With PBEsol, we obtain for Mn2Cu3 [I4/mmm] (+0.5% uniaxial strain along [100]) a cell volume per atom of 12 Å³/atom.

With PET-MAD-S 1.6 (machine-learned potential), we obtain for TaNbC2 [R-3m] a cell volume per atom of 11 Å³/atom.

With PET-OMat-S (machine-learned potential), we obtain for trigonal ordered In0.5Ga0.5Sb [#156] a cell volume per atom of 33 Å³/atom.

Calculations on tetragonal GdFe4Al8 [#139] ((001) biaxial strain, ε = -2.4%) with PBEsol yield a cell volume per atom of 14 Å³/atom.

With PET-OMat-S (machine-learned potential), we obtain for α-PbO2-type SnO2 [Pbcn] (-0.75% uniaxial strain along [100]) a cell volume per atom of 12 Å³/atom. Experiment gives unstrained SnO2 (P42/mnm) a volume of 11.91 Å³/atom (diffraction).

Calculations on tetragonal ZnBAlS4 [#82] with LDA yield a cell volume per atom of 18 Å³/atom.

With PET-MAD-S 1.6+D3(BJ) (machine-learned potential), we obtain for YInN2 [Cm] (+3.6% biaxial strain in the (010) plane) a cell volume per atom of 14 Å³/atom.

Calculations on TiVCl6 [P-31m] (+0.8% uniaxial strain along [0001]) with PBE+D3(BJ) yield a cell volume per atom of 24 Å³/atom.

Calculations on monoclinic WMo2S6 [#8] (uniaxial strain ε = +1.5% along [010]) with MACE-MPA-0+D3(BJ) (machine-learned potential) yield a cell volume per atom of 18 Å³/atom.

With PBE, we obtain for trigonal YSc2N3 [#164] (uniaxial strain ε = -0.8% along [1-100]) a cell volume per atom of 13 Å³/atom.

Calculations on tetragonal Cs2MgH2F2 [#139] (uniaxial strain ε = -3% along [001]) with PBEsol yield a cell volume per atom of 18 Å³/atom.

With LDA, we obtain for rhombohedral BiSb3S6 [#160] a cell volume per atom of 23 Å³/atom.

Calculations on monoclinic ordered SnSe0.5Te0.5 [#12] with LDA yield a cell volume per atom of 28 Å³/atom.

With rSCAN, we obtain for lonsdaleite (C) [P63/mmc] (-2% biaxial strain in the (0001) plane) a cell volume per atom of 5 Å³/atom. As measured, unstrained C (P63/mmc) has a volume of 5.66 Å³/atom (diffraction).

Calculations on rhombohedral ordered Cd0.5Hg0.5Se0.5Te0.5 [#160] (uniaxial strain ε = +1% along [0001]) with Stillinger-Weber (force field) yield a cell volume per atom of 31 Å³/atom.

Calculations on rhombohedral Dy4Ni9Si5 [#166] with PBE yield a cell volume per atom of 14 Å³/atom.